Simulation summary

PET-OMat-S (machine-learned potential) run on VMoCu14 in Imm2 finished: VRH shear modulus G = 47.21 GPa, E_VRH = 127.3 GPa, VRH Poisson's ratio = 0.348, isotropic aggregate VP = 4.831 km/s, shear sound speed (polycrystalline) = 2.331 km/s, elastic-constant Debye temperature TD = 337.2 K
MACE-MPA-0 (machine-learned potential) run on LiTi₃O₆ in Cm, No. 8 finished: enthalpy of formation = -3.03 eV/atom
HLE17 run on K₄NaLiB₂P₄ in Cm, No. 8, P = 3 GPa finished: calculated band gap = 2.39 eV
r2SCAN meta-GGA run on cubic TaC, (001) biaxial strain, ε = +0.8% (remark: without LO-TO splitting) finished: highest Γ-point phonon frequency = 540 1/cm
r2SCAN meta-GGA run on UNi2Si2 in I4/mmm (remark: doubtful: the cells may be in different spin or electronic states, so their differences needn't come from the stated change) finished: D(E) averaged from about 0.4 eV below to about 0.4 eV above EF = 0.909 states/eV per atom, spin polarisation of the electronic states near the Fermi level = 13.70 %, largest atomic spin magnetic moment = 2.121 μ_B
HSE06 hybrid DFT run on stannite CuMn₂InSe₄, uniaxial ε_[110] = +1%, ε⊥ = 0 finished: calculated Eg^dir = 1.864 eV, hole effective mass (harmonic mean over directions) = 0.588 mₑ, largest atomic spin magnetic moment = 4.522 μ_B, strain energy per atom = 0.680 meV/atom, axial stress under uniaxial loading (tensile positive) = 0.834 GPa
r2SCAN meta-GGA run on V₃Mn₄Ga in Pmmm, No. 47 (remark: doubtful) finished: D(E) averaged from about 0.2 eV below to about 0.2 eV above EF = 0.444 states/eV per atom, spin polarisation of the electronic states near the Fermi level = 24.96 %, largest atomic spin magnetic moment = 3.050 μ_B, element-resolved orbital moment for the most magnetic element = 0.010 μ_B
r2SCAN meta-GGA run on Al₂MoC₂ in P6̄m2, No. 187 finished: density ρ = 4.915 g/cc, mean NN distance = 2.060 angstrom, a-axis length = 3.097 angstrom, c = 14.15 angstrom, average distance from the Al site to the atoms in its nearest-neighbour shell = 2.136 angstrom
r2SCAN+D3(BJ) run on BSeS in P1̄, No. 2 (remark: doubtful) finished: conduction-band effective mass = 2.27 mₑ
r2SCAN meta-GGA run on Au₄Si in P4/nmm, No. 129 (remark: doubtful: it includes the strain energy of another functional's geometry) finished: enthalpy of formation = 0.02 eV/atom
CAM-B3LYP run on CrAsS₄ in C2/m, No. 12, initialized in form 1 of C2/m finished: largest atomic spin magnetic moment = 2.906 μ_B
r2SCAN meta-GGA run on In₇P₅As₂ in I4̄m2, No. 119 finished: enthalpy of formation = -0.37 eV/atom
r2SCAN meta-GGA run on CsK₅P₂ in P3m1, No. 156, in the RbK₅P₂ lattice finished: elastic stiffness c33 = 37.96 GPa, elastic stiffness c44 = 4.91 GPa, VRH Poisson's ratio = 0.326, isotropic aggregate VP = 3.399 km/s, shear sound speed (polycrystalline) = 1.728 km/s, elastic-constant Debye temperature TD = 174.8 K
PET-OMat-S (machine-learned potential) run on CaScPb₆ in P4/mmm, No. 123 finished: bulk modulus = 43 GPa
PET-MAD-S 1.6 (machine-learned potential) run on Pb₃HgTe₄ in P4/mmm, No. 123, P = 2 GPa finished: mean atomic volume = 32.1 Å3/atom
GAM run on LiGeBiTe₃ in P3m1, No. 156 finished: hole effective mass (harmonic mean over directions) = 0.518 mₑ, elastic stiffness c11 = 41.85 GPa, elastic stiffness c12 = 20.53 GPa, elastic stiffness c13 = 6.44 GPa, elastic stiffness c33 = 17.32 GPa
r2SCAN-L run on BaBi2Al2O7 in R32, -2% uniaxial strain along [0001] finished: strain energy per atom = 1.765 meV/atom, axial stress under uniaxial loading (tensile positive) = -1.360 GPa
r2SCAN meta-GGA run on Cs₂AgAuTe₂ in P6̄m2, No. 187 finished: bulk modulus = 28 GPa
revM06 run on rock-salt SnSe, (111) biaxial strain, ε = +2.25% finished: mean atomic volume = 27.8 Å3/atom [measured: unstrained SnSe (Fm-3m): volume = 27.27 Å³/atom (diffraction)]
PET-OMat-S (machine-learned potential) run on CaCuBi in Pnma, No. 62 finished: elastic-constant Debye temperature TD = 204.8 K
DFT (PBEsol) run on Sr₄CaSnS₆ in C2/m, No. 12 finished: median of the optical transition energies = 4.983 eV
r2SCAN meta-GGA run on Na₂Bi₂O₂SSe in Cmm2, No. 35, Cmm2 site ordering finished: calculated band gap = 1.41 eV
optB88-vdW+U run on SrBiFeSnO6 in R3 (remark: not the ground state) finished: largest atomic spin magnetic moment = 4.245 μ_B
vdW-DF3-opt2 run on C in I4/mmm (remark: doubtful: the cell is unstable against strain in DFT) finished: elastic stiffness c11 = -102.5 GPa, elastic stiffness c12 = 630.5 GPa, elastic stiffness c13 = -9.17 GPa, elastic stiffness c33 = 125.9 GPa, elastic stiffness c44 = -17.05 GPa
PET-OMat-S (machine-learned potential) run on Cr₃Sn in Pm3̄n, No. 223 (remark: without LO-TO splitting) finished: highest Γ-point phonon frequency = 289 1/cm
WC run on Ti₂CuAl₂ in I4mm, No. 107, (001) biaxial strain, ε = -2% finished: D(E) averaged from about 0.2 eV below to about 0.2 eV above EF = 0.691 states/eV per atom
DFT-LDA run on Na₂LiRhH₆ in P3̄m1, No. 164 finished: enthalpy of formation = -0.49 eV/atom
r2SCAN+rVV10 run on Li4Co7O16 in P21 finished: mean atomic volume = 9.4 Å3/atom
EV93 run on Ti2CoAl2 in R3m finished: magnetic moment per atom = 0.10 μ_B/atom
SevenNet-l3i5 (machine-learned potential) run on Cu₂Ti₃O₈ in C2/m, No. 12 finished: mean atomic volume = 11.4 Å3/atom
PET-OMAD-S (machine-learned potential) run on Ba₄Al in I4/m, No. 87, in the Ba₄Ga lattice finished: elastic stiffness c44 = 11.34 GPa, VRH Poisson's ratio = 0.211, isotropic aggregate VP = 2.228 km/s, shear sound speed (polycrystalline) = 1.348 km/s, elastic-constant Debye temperature TD = 123.2 K
PBEsol+U run on wolframite NiWO₄, up-up-down-down antiferromagnetic order finished: largest atomic spin magnetic moment = 1.798 μ_B, energy measured from the state obtained with initially parallel spins = -2.789 meV per Ni atom [measured: NiWO4 (P2/c): ordered moment = 2.25 μB (for Ni, by neutron diffraction, on a single crystal)]